CsCrV2O7 in P2/c; PBE+U; lattice constant a 9.039 Å; lattice constant b 4.985 Å; lattice constant c 7.003 Å; β of the conventional cell 100.3 °
MgCd3S2TeSe in Pm; PET-OMat-S (machine-learned potential); bulk modulus 45 GPa
PbZnTe2 in P4/mmm; PBEsol+D3(BJ); density of states within about 0.2 eV of the Fermi level 0.306 states/eV per atom; mean Fermi velocity 5.604 10⁵ m/s
La2NiGa4Ge2 in I4/mmm; GGA-PBEsol; calculated band gap 0.0 eV
ZrRe2Pd9 in P4/mmm; TASK; net magnetic moment 0.5 μB/atom
Co2CuIn in P4/mmm; MACE-MPA-0 (machine-learned potential) (remark: doubtful: it relaxed to a cell whose proportions differ from the given one's by over 8%); volume 14 Å³/atom
CdTe2O5 in C2/c; SevenNet-l3i5+D3(BJ) (machine-learned potential) (remark: without LO-TO splitting); highest zone-center phonon frequency 750 cm-1
CdSiF6 in R-3; GGA-PBEsol (remark: without LO-TO splitting); highest zone-center phonon frequency 700 cm-1
Sn2Pb3Se3Te2 in R-3m; HSE; calculated smallest direct gap 0.478 eV
RbCr5S8 in C2/m; PBEsol+SOC; net magnetic moment 1.1 μB/atom
H2Zn2O3 in P-3m1; HSE; calculated smallest direct gap 3.346 eV
AgNi2IO6 in R3; GAM (remark: not the ground state; doubtful); largest spin moment on one atom 1.447 μB
HfZrPtCo in F-43m; WC; density of states within about 0.2 eV of the Fermi level 1.030 states/eV per atom; mean Fermi velocity 3.862 10⁵ m/s; spin polarisation near the Fermi level -8.97 %; largest spin moment on one atom 0.932 μB
ordered Si0.125Ge0.875 in P-4m2, pressure: 6 GPa; r²SCAN; hole mass (harmonic mean over directions) 0.118 m_e
NpAs2 (neptunium diarsenide) in P4/nmm; DFT-LDA; volume 20 Å³/atom; vs expt.: volume = 20.95 Å³/atom (diffraction)
SrCaNI in P63mc; PET-OMat-S (machine-learned potential); elastic Debye temperature 281.0 K
SrHOCl in P6_3mc; SevenNet-l3i5 (machine-learned potential); energy relative to the C2/m structure -5.46 meV/atom
LaRuGe in P4/nmm; optB88-vdW (remark: doubtful: it includes the strain energy of another functional's geometry); formation energy -0.6 eV/atom
wolframite-type nickel(II) molybdate; HSE; calculated band gap 2.8 eV; vs expt.: band gap = 1.7 eV (polycrystal, 295 K, optical reflectance edge)
InAl3P4 in Fmmm, on the lattice of InAl3As4; HSE; density of states within about 0.2 eV of the Fermi level 0.383 states/eV per atom
Mg2Pd in Fm-3m; EAM (force field); volume 24 Å³/atom
Pt4S in P-42_1c; SevenNet-l3i5 (machine-learned potential); formation energy 0.1 eV/atom
NiPd2Fe in P4/mmm, -1% biaxial strain in the (001) plane; GGA-PBEsol; lattice constant a 3.737 Å; lattice constant c 3.674 Å; density 10.60 g/cm³; mean distance to the nearest neighbour 2.620 Å; shortest distance from Fe to its first shell of neighbours 2.620 Å; longest distance from Fe to its first shell of neighbours 2.642 Å
C10H6P4O4 in Fmmm; r2SCAN+D3(BJ); mean electron effective mass 0.18 m_e